| crystal | symmetry | theory | bulk modulus [GPa] | experimental value |
|---|---|---|---|---|
| Y6ZnS4 | Cmcm | r2SCAN | 83 | - |
| monoclinic MoO2 | P21/c | r2SCAN | 279 | - |
| Hf5TiC4 | C2/m | r2SCAN | 177 | - |
| cobalt(II) pyrovanadate | P1̄ | r2SCAN | 116 | - |
| lithium vanadium molybdenum sulfide (LiVMo₂S₆) | P6₃/mcm | r2SCAN | 54 | - |
| silver pyrovanadate | C2/c | r2SCAN | 38 | - |
| copper(I) perrhenate | Pnma | r2SCAN | 34 | CuReO4 (I41cd): bulk modulus 26 GPa (295 K, synchrotron X-ray diffraction in a diamond anvil cell with helium) |
| GeSi₁₁C₁₂ | P31m | r²SCAN+rVV10 | 227 | - |
| Fe-Co-Be compound FeCo₂Be | Fm3̄m | r2SCAN | 196 | - |
| Co3VN4 | P-43m | r2SCAN | 165 | - |
| YDS | P2/c | r²SCAN+rVV10 | 131 | Y2Si2O7 (γ, P21/c): bulk modulus 112 GPa (ceramic) |
| Be₂SnGe₂As₂Te | P4̄m2 | r²SCAN+rVV10 | 67 | - |
| Zr₄O₆(OH)₄·H₂O | C2/c | r2SCAN | 74 | - |
| Cs3BiS4 | Pnma | r²SCAN+rVV10 | 16 | - |
| Cs₄In₃AlSi₂P₈ | P222 | r²SCAN+rVV10 | 33 | - |
| SiO(SO₄) | P2₁2₁2₁ | r2SCAN | 107 | - |
| potassium barium hafnium nitride (KBa₇Hf₈N₁₆) | P4mm | r2SCAN | 107 | - |
| scandium hafnium boride (Sc₅Hf₂B₁₃) | Pm | r2SCAN | 189 | - |
| magnesium cadmium zinc sulfide (Mg₂CdZn₂S₅) | Pm | r2SCAN | 66 | - |
| Ni-Pd-Cu compound NiPd₄Cu | P3̄m1 | r2SCAN | 179 | - |
| Ta-Pt-Sn compound TaPt₉Sn₂ | P6₃/mmc | r2SCAN | 235 | - |
| LiTa6Nb12C15S6 | P-31m | r2SCAN | 125 | - |
| scandium indium nitride (Sc₄InN₅) | R3̄m | r²SCAN+rVV10 | 212 | - |
| Ge7SiO16 | Fmmm | r2SCAN | 259 | - |